Simulation summary

| Crystal | Space group | Case | experiment | Theory | Remark | Result |
|---|---|---|---|---|---|---|
| tetragonal NaCa2PO | P4/mmm, #123 | - | - | SOGGA | - | bulk modulus 66 GPa |
| InSbO3 | R3m | - | - | MACE-MPA-0 (machine-learned potential) | - | V/N 17 Å³ per atom |
| trigonal silver rubidium gallium fluoride (AgRb2GaF6) | P-3m1, #164 | - | - | PET-MAD-S 1.6 (machine-learned potential) | without LO-TO splitting | ω_max(Γ) 503 cm-1 |
| cubic lithium hafnium iridium germanide (LiHfIrGe) | F-43m, #216 | - | - | GGA-PBEsol | without LO-TO splitting | ω_max(Γ) 406 cm-1 |
| rhombohedral ordered AlP0.5Sb0.5 | R3m, #160 | (10-10) in-plane biaxial strain of -4.5% | - | CAM-B3LYP | - | computed direct band gap 3.284 eV |
| Na2BaSrSb2 | P-4m2 | - | - | HSE | - | computed E_g 1.8 eV |
| trigonal Nb2Ta2CN3 | P3m1, #156 | - | - | r²SCAN | - | density of states N(E) averaged over approximately E_F ± 0.2 eV 0.488 states/eV per atom |
| monoclinic Na4AuIBrCl | P2/m, #10 | [001] axis strained uniaxially by -0.8% | - | DFT-LDA | - | V/N 25 Å³ per atom |
| tetragonal Mn3WV8 intermetallic | P-4m2, #115 | - | - | r²SCAN | doubtful | magnetic moment 0.4 Bohr magnetons per atom |
| gamma-Ge3N4 | Fd-3m, #227 | [111] axis strained uniaxially by +1.5% | - | GGA-PBEsol | - | computed direct band gap 1.959 eV |
| cubic Ra2HgSeO6 | Fm-3m, #225 | - | - | r²SCAN | - | computed E_g 0.0 eV |
| orthorhombic YAgSSe | Cmm2, #35 | - | - | BEEF-vdW | - | V/N 24 Å³ per atom |
| cubic potassium palladium hydride (K2PdH6) | Fm-3m, #225 | with the lattice vectors of Rb2PdH6 | - | GGA-PBEsol | - | static dielectric constant ε_0 8 |
| B1 TaC | - | [111] axis strained uniaxially by +3% | - | HSE | - | density of states N(E) averaged over approximately E_F ± 0.2 eV 0.262 states/eV per atom; average electron speed at the Fermi level 11.39 10⁵ m/s; tension-positive uniaxial stress 15.23 GPa |
| rhombohedral lanthanum nickel germanide (LaNiGe2) | R-3m, #166 | - | - | DFT-LDA | - | V/N 18 Å³ per atom |
| RhSc3S6 | R-3 | - | - | DFT-LDA | doubtful | harmonic mean of the directional hole effective masses 0.426 m₀ |
| ScAlN2 | P4/nmm | - | - | DFT-LDA | - | formation energy -1.9 eV/atom |
| hexagonal CaPt2Zn3 intermetallic | P6/mmm, #191 | - | - | WC | - | density of states N(E) averaged over approximately E_F ± 0.2 eV 0.326 states/eV per atom |
| hexagonal ZrO | - | - | ZrO (Fm-3m): volume 12.33 Å³/atom (diffraction) | optB88-vdW | - | V/N 13 Å³ per atom |
| trigonal BaZrAs2O8 | P-3, #147 | - | - | r²SCAN | - | CBM effective mass 1.51 m₀ |
| rhombohedral Ga2Al3P3As2 | R3m, #160 | (0001) in-plane biaxial strain of +0.5% | - | GFN1-xTB (tight binding) | - | E_strained − E_unstrained 0.487 meV atom⁻¹; half-trace of the in-plane stress tensor (compression negative) 0.694 GPa |
| Be2Zn3Se4Te | R3m | - | - | M06-SX | - | computed direct band gap 2.667 eV |
| tetragonal CdNbIr2 intermetallic | P4/mmm, #123 | - | - | BEEF-vdW | - | formation energy -0.3 eV/atom |
| tetragonal Sr2GaO3H | I4mm, #107 | - | - | r²SCAN | - | V/N 14 Å³ per atom |
| LaCuSeTe | R-3m | - | - | HSE | - | CBM effective mass 0.33 m₀ |
| omega-phase Ti | - | - | - | MS-PBEl | - | density of states N(E) averaged over approximately E_F ± 0.4 eV 1.062 states/eV per atom |
| L10 VIr | - | (100) in-plane biaxial strain of -0.5% | - | r²SCAN | - | density of states N(E) averaged over approximately E_F ± 0.2 eV 1.021 states/eV per atom; average electron speed at the Fermi level 4.587 10⁵ m/s; E_strained − E_unstrained 1.259 meV atom⁻¹; half-trace of the in-plane stress tensor (compression negative) -3.035 GPa |
| AlInF4 | C2/c | - | - | GGA-PBEsol | - | lowest q = 0 optical phonon frequency ν_opt (minus sign if imaginary) -37.68 cm-1; mean electronic dielectric constant ε_∞ 3.378; directionally averaged long-wavelength refractive index 1.838 |
| monoclinic sodium lithium titanium oxide (Na2Li2TiO4) | C2/m, #12 | - | - | GGA-PBEsol | without LO-TO splitting | ω_max(Γ) 641 cm-1 |
| YNi2Cu4 | I4/mmm | on the lattice of YNi2Zn4 | - | GGA-PBEsol | - | density of states N(E) averaged over approximately E_F ± 0.2 eV 0.538 states/eV per atom |
| Cs3Au2I | Immm | - | - | MACE-MPA-0+D3(BJ) (machine-learned potential) | without LO-TO splitting | ω_max(Γ) 95 cm-1 |
| hexagonal PtAg5 intermetallic | P-6m2, #187 | - | - | PET-MAD-S 1.6 (machine-learned potential) | - | bulk modulus 106 GPa |